Computed values

1. Sc$_{13}$Os$_{3}$Te$_{8}$ in P-4n2: r2SCAN+rVV10 bulk modulus B 68 GPa
2. ScVC$_{2}$ in R-3m: DFT-r2SCAN bulk modulus B 236 GPa
3. NaInSb$_{3}$As in Pnma: DFT-r2SCAN bulk modulus B 26 GPa
4. NaAl(CN$_{2}$)$_{2}$ in Pnma: r2SCAN+rVV10 bulk modulus B 53 GPa
5. CaV$_{2}$O$_{6}$ in C2/m: r2SCAN+U bulk modulus B 34 GPa [measured: bulk modulus 49.1 GPa (powder, high-pressure synchrotron X-ray diffraction)]
6. ZrNb$_{2}$C$_{3}$ in Immm: DFT-r2SCAN bulk modulus B 284 GPa
7. CaSi$_{2}$ in I4$_{1}$/amd: DFT-r2SCAN bulk modulus B 66 GPa
8. Cu$_{2}$IrO$_{5}$ in C2/c: DFT-r2SCAN bulk modulus B 157 GPa
9. Sn$_{4}$S$_{5}$ in I4/m: r2SCAN+rVV10 bulk modulus B 54 GPa
10. KGaTe2 in C2/c: r2SCAN+rVV10 bulk modulus B 23 GPa
11. Sr$_{2}$CaHgB$_{4}$O$_{10}$ in P-1: DFT-r2SCAN bulk modulus B 77 GPa
12. Zr$_{5}$Al$_{3}$C in P6$_{3}$/mcm: DFT-r2SCAN bulk modulus B 109 GPa
13. CuNb$_{2}$O$_{6}$ in P222: r2SCAN+U bulk modulus B 159 GPa
14. SmY$_{2}$Ta$_{3}$O$_{12}$ in C2/c: DFT-r2SCAN bulk modulus B 161 GPa
15. CdZnGeSe$_{4}$ in I-4: DFT-r2SCAN bulk modulus B 35 GPa
16. Al$_{6}$O$_{3}$N$_{4}$ in P6$_{3}$/mmc: DFT-r2SCAN bulk modulus B 214 GPa